Compound  Space group  Functional  Finite-temperature volume V at 300 K (r²SCAN+U, vibrations included) [Å³ per atom]  expt.
cubic CaMn$_3$O$_4$  Pm$\bar{3}$m, cubic  r²SCAN+U, at 300 K with vibrations  11.84  -
CaMn4O5  R-3m  r²SCAN+U, at 300 K with vibrations  11.64  -
Pt2TiO6  Pbcn  r²SCAN+U, at 300 K with vibrations  10.69  -
MnTiO4  Cmmm  r²SCAN+U, at 300 K with vibrations  9.97  -
monoclinic MgRh$_2$TiO$_6$  Pc, monoclinic  r²SCAN+U, at 300 K with vibrations  10.12  -
triclinic Zn$_5$Be$_4$Fe$_3$Si$_6$O$_{24}$  P1, triclinic  r²SCAN+U, at 300 K with vibrations  10.29  -
triclinic La$_5$Mo$_4$O$_{16}$  P1, triclinic  r²SCAN+U, at 300 K with vibrations  13.49  -
Li2CrO3  C2/m  r²SCAN+U, at 300 K with vibrations  8.46  -
monoclinic Li$_2$VO$_3$  C2/m, monoclinic  r²SCAN+U, at 300 K with vibrations  8.76  -
Y2Mo2O7  I41/a  r²SCAN+U, at 300 K with vibrations  12.56  Y2Mo2O7 (Fd-3m): volume = 12.17 Å³/atom (diffraction)
monoclinic Nd$_7$Mn$_9$O$_{28}$  Pm, monoclinic  r²SCAN+U, at 300 K with vibrations  11.79  -
hexagonal LaTiSbO$_6$  P6$_3$22, hexagonal  r²SCAN+U, at 300 K with vibrations  13.76  -